First-principles data

With PET-OMat-S (machine-learned potential), we obtain for ScCu4In (F-43m) (+2.4% axial strain along [001] at fixed cross-section) (remark: without LO-TO splitting) a highest zone-center phonon of 281 cm⁻¹. Calculations on Cd3ZnS2Te2 (P3m1) (1.5 GPa) with Stillinger-Weber (force field) (remark: without LO-TO splitting) yield a highest zone-center phonon of 417 cm⁻¹. With DFT-r2SCAN, we obtain for Ta3Nb5Pt2 (Amm2) (under +2.4% shear between [010] and [100]) (remark: without LO-TO splitting) a highest zone-center phonon of 236 cm⁻¹. Calculations on K2BaTa2O7 (I4/mmm) (4 GPa) with DFT-HSE06 (remark: without LO-TO splitting) yield a highest zone-center phonon of 853 cm⁻¹. Calculations on TaWS3Te (P3m1) with rVV10 (remark: without LO-TO splitting) yield a highest zone-center phonon of 375 cm⁻¹. With PET-MAD-S 1.6 (machine-learned potential), we obtain for Fr2BaSrF6 (Fm-3m) ((111) in-plane biaxial strain of +1%) (remark: without LO-TO splitting) a highest zone-center phonon of 411 cm⁻¹. With SevenNet-0 (machine-learned potential), we obtain for LaIrAl3 (I4mm) (remark: doubtful: it relaxed to a cell whose proportions differ from the given one's by over 8%; without LO-TO splitting) a highest zone-center phonon of 317 cm⁻¹. With DFT-r2SCAN, we obtain for CsRbK2I4 (P2/m) (2 GPa) (remark: without LO-TO splitting) a highest zone-center phonon of 142 cm⁻¹. With DFT-PBEsol, we obtain for BaB2HfO6 (R-3) (uniaxial strain ∥ [11-20]: +2%) (remark: without LO-TO splitting) a highest zone-center phonon of 1244 cm⁻¹. Calculations on ZnGeN2 (I-42d) with PET-OMat-S (machine-learned potential) (remark: without LO-TO splitting) yield a highest zone-center phonon of 713 cm⁻¹. In experiments on ZnGeN2 (Pna21), the highest zone-centre phonon is 785.9 cm⁻¹ (single crystal, polarized micro-Raman). Calculations on MnRuCoAl (F-43m) with DFT-HSE06 (remark: doubtful; without LO-TO splitting) yield a highest zone-center phonon of 287 cm⁻¹. With PET-OMat-S (machine-learned potential), we obtain for In3B4P6As (R3m) (remark: without LO-TO splitting) a highest zone-center phonon of 755 cm⁻¹.